compound & space group & case & measured & theory & remark & result \\
\hline
HfMoO5 & #12 & 86% unlike-species pairs, Cm ordering & - & WC & doubtful: it includes the strain energy of another functional's geometry & formation energy from the elements -2.66 eV/atom \\
Li2Sn2C3 & #160 & - & - & r2SCAN & - & average DOS within approximately ±0.2 eV of the Fermi level 0.308 states/eV per atom \\
scandium(III) oxide (Sc2O3) & #191 & - & Sc2O3 (Ia-3): volume = 11.96 Å³/atom (diffraction) & PBEsol & - & average volume per atom 14.6 Å³/atom \\
LaLuO3 & P3m1 & - & - & PBE & doubtful & effective mass of electrons 1.20 mₑ \\